Compound & Space group & Theory & V/N [Å³ per atom] & expt. \\
\hline
Cu$_2$Zr$_2$O$_5$ & P$\bar{1}$ & DFT-r2SCAN & 11.9 & - \\
Fe$_2$Al$_5$Ge$_3$ & P3m1 & DFT-r2SCAN & 16.8 & - \\
CaF$_2$ (calcium fluoride) & P4$_2$/mnm & r2SCAN+U & 15.8 & CaF2 (Fm-3m): volume 13.59 Å³/atom (diffraction) \\
Y2RuO6 & P2/c & r2SCAN+rVV10 & 12.2 & - \\
ZrTa$_2$O$_7$ & P2$_1$/c & r2SCAN+rVV10 & 11.8 & - \\
AlZr$_2$Se$_6$ & R$\bar{3}$m & r2SCAN+rVV10 & 24.5 & - \\
Co$_2$GaF$_7$ & P$\bar{1}$ & r2SCAN+U & 11.5 & - \\
CoGeMoSe$_6$ & P1 & r2SCAN+rVV10 & 22.6 & - \\
BiGeS$_4$ & C2/m & r2SCAN+rVV10 & 23.3 & - \\
NaTiHg & Pbcm & DFT-r2SCAN & 22.5 & - \\
SrAg$_3$GaSe$_4$ & C2/m & DFT-r2SCAN & 23.7 & - \\
KBaNbMoO$_6$ & Fddd & DFT-r2SCAN & 13.1 & - \\
TlCuCd$_3$Zn$_7$Co$_2$S$_{13}$ & Cm & DFT-r2SCAN & 20.7 & - \\
HfMoO$_5$ & P4/n & r2SCAN+rVV10 & 14.2 & - \\
Tb3V & P4/mmm & DFT-r2SCAN & 27.7 & - \\
In$_2$W$_2$O$_7$ & C2/c & DFT-HSE06 & 15.4 & - \\
VCu$_2$Zn & Pmmm & DFT-r2SCAN & 12.4 & - \\
GaV$_2$O$_4$ & P2/c & r2SCAN+U & 10.6 & - \\
MoN$_4$ & P312 & DFT-r2SCAN & 14.3 & - \\
CsPO$_3$ (cesium metaphosphate) & I$\bar{4}$ & r2SCAN0 & 18.4 & - \\
Ta$_2$MoO$_6$ & P$\bar{3}$1m & r2SCAN+U & 11.9 & - \\
CuGa$_2$RhS$_5$ & Cm & r2SCAN+rVV10 & 18.9 & - \\
Hf2TiNbAl2 & P-4m2 & DFT-r2SCAN & 18.8 & - \\
LaBiSbO$_6$ & P$\bar{1}$ & r2SCAN+rVV10 & 14.3 & - \\
Mn$_2$O(SO$_4$) & I4$_1$/amd & r2SCAN+U & 12.3 & - \\
ZrAsTe & Immm & r2SCAN+rVV10 & 22.8 & - \\
HgBeSe$_2$ & I$\bar{4}$2d & r2SCAN+rVV10 & 22.0 & - \\
CoRu$_5$ & P$\bar{6}$m2 & DFT-r2SCAN & 13.1 & - \\
NiAl2O5 & P21/m & r2SCAN+U & 9.8 & - \\
Na$_2$RhH$_2$ & I4/mmm & r2SCAN+rVV10 & 12.6 & - \\
W$_5$O$_2$N$_6$ & P6$_3$mc & DFT-HSE06 & 11.2 & - \\
ZrMo$_2$O$_5$ & P$\bar{1}$ & DFT-r2SCAN & 11.8 & - \\